According to r2SCAN meta-GGA, CaGe(BO3)2 in R-3 has a shear modulus of 75 GPa and a Young's modulus of 192 GPa. According to r2SCAN meta-GGA, Ti2SiC MAX phase has a shear modulus of 129 GPa and a Young's modulus of 311 GPa. In experiments on Ti5CN4 (alloy, Fm-3m), the Young's modulus is 451 GPa (298 K, sound velocity). At the r2SCAN+rVV10 level, Ti5CN4 in R-3m shows a shear modulus of 208 GPa and a Young's modulus of 506 GPa. At the r2SCAN+U level, SrCu2(SeO3)2Cl2 in P21 shows a shear modulus of 24 GPa and a Young's modulus of 62 GPa. In experiments on MoN (P63mc), the shear modulus is 190 GPa (ultrasonic sound velocities). At the r2SCAN meta-GGA level, delta1-MoN shows a shear modulus of 180.1 GPa and a Young's modulus of 465 GPa. According to r2SCAN meta-GGA, Sr2Bi2O5 in P21/m has a shear modulus of 28 GPa and a Young's modulus of 71 GPa. According to r2SCAN meta-GGA, Hf5TaFe6 in Cmmm has a shear modulus of 83 GPa and a Young's modulus of 214 GPa. At the r2SCAN meta-GGA level, Fe4GaAl3 in P4/mmm shows a shear modulus of 83 GPa and a Young's modulus of 208 GPa.